Q: What does DFT-HSE06 give for the (0001) face of SiSn in No. 187 (21.1 Å thick hydrogen-passivated film) (remark: doubtful: differences from other cells or methods may come from unequal k-meshes, smearings or other settings)?
A: The theoretical band gap is 0.71 eV.

Task: estimate the DFT-PBEsol result for the (010) surface of SnSi7 in Cmm2 (19.0 Å film, hydrogen-capped).
Answer: theoretical band gap 0.27 eV

Q: What does HSE06+D3(BJ) give for Ca8Bi4SO in Cmmm?
A: The theoretical band gap is 1.43 eV.

Task: estimate the rSCAN result for W2MoSi6 in No. 21.
Answer: theoretical band gap 0.00 eV

Task: estimate the DFT-PBEsol result for the (010) face of NbWSi4 in No. 11 (film thickness 6.9 Å).
Answer: theoretical band gap 0.00 eV

Task: estimate the DFT-r2SCAN result for Hf2Zr3VN6 in C2.
Answer: theoretical band gap 0.00 eV

Task: estimate the PW91 result for a thin film exposing the (010) face of BaSnS2 (thickness ≈ 12 Å, Sr substituted for the outermost Ba).
Answer: theoretical band gap 1.76 eV

Q: What does WC give for a thin film exposing the (110) face of LiSi2N3 (~9 Å thick, indexed on the ordered crystal's axes, outermost Li replaced by Cu)?
A: The theoretical band gap is 2.57 eV.

Task: estimate the MS2 result for WMoIrCoCu4 in No. 38.
Answer: theoretical band gap 0.00 eV

Experiment gives bulk Sb2Se3 (orthorhombic, Pnma) a band gap of 1.2 eV.
Q: What does PBE+D4 give for a 2D slab of Sb2Se3 in No. 62 (1 ML)?
A: The theoretical band gap is 0.82 eV.

Q: What does DFT-HSE06 give for the (11-20) face of Mg3STe2 in No. 164 (film thickness 4.0 Å)?
A: The theoretical band gap is 2.45 eV.

Task: estimate the DFT-HSE06 result for Sn2Ge3Se2TeS2 in Cm.
Answer: theoretical band gap 0.60 eV

As measured, bulk Sn3N4 (γ, spinel, Fd-3m) has a band gap of 1.6 eV (direct, approximate).
Task: estimate the DFT-PBE result for the (10-10) face of beta-Sn3N4 (film thickness 7.6 Å).
Answer: theoretical band gap 0.00 eV

Q: What does DFT-HSE06 give for Ba2SrHfTi2O9 in No. 65?
A: The theoretical band gap is 3.60 eV.

Q: What does DFT-PBE give for the (11-20) face of Al4PBi2Sb in No. 156 (film thickness 10.8 Å)?
A: The theoretical band gap is 0.80 eV.

Experiment gives bulk TaPbS2 (P63/mmc) a band gap of 0 eV (a metal, no gap).
Q: What does DFT-PBE give for the (11-20) surface of TaPbS2 in P63/mmc (8.4 Å film)?
A: The theoretical band gap is 0.00 eV.